Pd3Ba2O5 (space group No. 65), under 5 GPa pressure by DFT-PBEsol -> volume 15 Å³/atom
Al2Ni4HfSc (space group No. 187) by WC -> volume 14 Å³/atom
ordered Hf0.75Ti0.25Se2 (space group No. 166), under 1.5 GPa pressure by rev-vdW-DF2 -> volume 24 Å³/atom
Zr2FeIr2CoGa2 (space group P-4m2) by DFT-PBEsol -> volume 15 Å³/atom
Li2LaYS4 (space group I-4m2) by WC -> volume 22 Å³/atom
InAlP2 (space group P3m1) by PET-OMat-S (machine-learned potential) -> volume 23 Å³/atom
cubic perovskite MnKCl3, under 4 GPa pressure by DFT-PBEsol -> volume 22 Å³/atom
WP4 (space group No. 15) by DFT (r2SCAN) -> volume 16 Å³/atom
La2LuAg (space group I4/mmm) by MACE-MPA-0 (machine-learned potential) -> volume 30 Å³/atom
SrSiO3 (space group Pm-3m), -1% biaxial strain in the (001) plane by PET-OMAD-S (machine-learned potential) -> volume 10 Å³/atom; vs measured: unstrained SrSiO3 (C2/c): volume = 14.92 Å³/atom (293 K, diffraction)
WZ InP by DFT-PBEsol -> volume 25 Å³/atom; vs measured: InP (F-43m): volume = 25.41 Å³/atom (diffraction)
Ga4Bi2SeS (space group I-4m2) by r2SCAN+D3(BJ) -> volume 22 Å³/atom
Ni2ScSi3 (space group No. 139) by DFT (r2SCAN) -> volume 14 Å³/atom
Fe4AuGeC2 (space group P-6m2) by HISS (remark: doubtful) -> volume 12 Å³/atom
C28H22O2S4 (space group P21/c), at 1 GPa by r2SCAN+D3(BJ) -> volume 10 Å³/atom; vs measured: C28H22O2S4 (P21/c) at ambient pressure: volume = 10.96 Å³/atom (173 K, diffraction)
Mn3N (space group P6322) by DFT (r2SCAN) -> volume 12 Å³/atom